Calculated properties

compound	symmetry	case	method	remark	result	expt.
ZrHf$_{4}$S$_{10}$	-	As on the S site (As$_{S}$) (site 3 of 3) in a sheet, 5% As doping	DFT-PBEsol	-	workfunction 6.21 eV	-
SnCdPAs(11$\bar{2}$0)	R3m	film thickness 8.5 Å	PET-OMAD-S (machine-learned potential)	-	specific surface energy 0.42 J/m2	-
Cd$_{3}$Mg$_{3}$SeTe$_{5}$	P3m1	Al on the Mg site (Al$_{Mg}$) (site 2 of 3), substitution level 1/9	DFT-PBEsol	-	theoretical E$_{LUMO}$ − E$_{HOMO}$ 0.000 eV	-
WVTaSi$_{6}$(110)	I4mm	film thickness 9.0 Å	BLYP	-	theoretical VBM–CBM gap 0.00 eV	-
ScAlN2	P3m1	(11-20) surface, 10.0 Å film	WC	-	valence band maximum below the vacuum level 4.29 eV	-
TaYBr$_{5}$Cl$_{3}$	P1	-	DFT (LDA)	doubtful: it includes the strain energy of another functional's geometry	mixing enthalpy with respect to P2 YTaCl$_{8}$ and P2 YTaBr$_{8}$ 2.322 meV/atom	-
TiZr$_{2}$HfSi$_{4}$	Pm	W on the Zr site (W$_{Zr}$) (site 1 of 2), substitution level 1/8	DFT (LDA)	doubtful: it includes the strain energy of another functional's geometry	substitution energy 1.99 eV	-
Rb$_{2}$SbCl$_{6}$(111)	Fm$\bar{3}$m	film thickness 11.7 Å	DFT-PBEsol	-	specific surface energy 0.06 J/m2	-
InCuSe$_{2}$(11$\bar{2}$0)	R3m	film thickness 6.1 Å	DFT-PBE	-	theoretical smallest direct gap 0.345 eV	bulk InCuSe2 (chalcopyrite, I-42d): band gap = 1.04 eV (300 K)
CuAl(10$\bar{1}$0)	R$\bar{3}$m	film thickness 4.8 Å	DFT-PBE	-	specific surface energy 1.02 J/m2	-
MgZn2O3	P3m1	neutral O interstitial, 36-atom cell	HSE06@PBE	-	theoretical maximum bandgap in the neighbourhood of the Fermi energy 3.079 eV; theoretical E$_{LUMO}$ − E$_{HOMO}$ 3.079 eV	MgZn2O3 (alloy, P63mc): band gap = 3.99 eV (film, optical transmission)
Fe$_{5}$Ti$_{3}$	Im$\bar{3}$m	-	PET-OMat-S (machine-learned potential)	-	formation energy from the elements -0.28 eV per atom	-